Crystal	Symmetry	Case	Method	Remark	Result	lab value
BaTlO<sub>6</sub>I	P312	-	r²SCAN	-	V/N 16.8 Å3/atom	-
Nb<sub>2</sub>CuCS<sub>2</sub>	P3m1	-1.5% biaxial strain in the (11-20) plane	PET-OMat-S (machine-learned potential)	-	V/N 14.7 Å3/atom	-
MoPt2-type VPt<sub>2</sub>	Immm	-1.5% biaxial strain in the (010) plane	r2SCAN+SOC	-	V/N 14.2 Å3/atom	unstrained VPt2 (Immm): volume 14.39 Å³/atom (diffraction)
BaCuP	P6<sub>3</sub>/mmc	-	GGA-PBEsol	doubtful	resistivity ρ at 300 K 47.8 micro-ohm cm	-
α′-Ag<sub>3</sub>In	Pm-3m	+1% uniaxial strain along [111]	GGA-PBEsol	doubtful: the k-mesh, or the interpolation on it, may be too coarse	V/N 17.8 Å3/atom	unstrained Ag3In (Pm-3m): volume 17.79 Å³/atom (diffraction)
chalcopyrite AgFeSe<sub>2</sub>	I-42d	-	GGA-PBEsol	-	lowest Γ-point phonon frequency excluding acoustic modes (imaginary reported as negative) 26.28 cm^-1	-
ZnRh<sub>2</sub>Ga	Fm-3m	-	HSE	-	calculated VBM–CBM gap 0.00 eV	-
FeNi<sub>3</sub>Al<sub>4</sub>	P4/mmm	-	r²SCAN	-	lowest Γ-point phonon frequency excluding acoustic modes (imaginary reported as negative) 127.8 cm^-1	-